Simulation summary

crystal; symmetry; functional; remark; V/N [Å3/atom]; experiment
Cr2ZnO4; I4_1/amd; rigid-ion Morse (force field); doubtful; 10.4; Cr2ZnO4 (Fd-3m): volume 10.32 Å³/atom (298 K, diffraction)